formula	space group	system	functional	result	measured
Mn2La2N3Cl3	P-6m2, no. 187	-	DFT-PBE	D_calc 4.423 g cm⁻³; mean nearest-neighbour (NN) spacing 2.303 angstrom; unit cell dimension a 3.913 angstrom; c 15.17 angstrom; mean distance between the lanthanum site and the 3 closest atoms 2.424 angstrom	-
titanium dioxide (TiO2)	P3_221, no. 154	-0.8% uniaxial strain along [1-100]	GFN1-xTB (tight binding)	V/N 17 Å³ per atom	unstrained TiO2 (P42/mnm): volume = 10.40 Å³/atom (diffraction)
α-VSr2O4	I4/mmm, no. 139	+1.5% biaxial strain in the (110) plane, other dimensions held	optB86b-vdW	computed band gap Eg 0.0 eV	VSr2O4 (I4/mmm): band gap = 0.2 eV (film, optical conductivity)
cinnabar (HgS)	P3221	-	HSE06@PBE	computed band gap Eg 1.9 eV	band gap = 2.0 eV (α (cinnabar, hexagonal))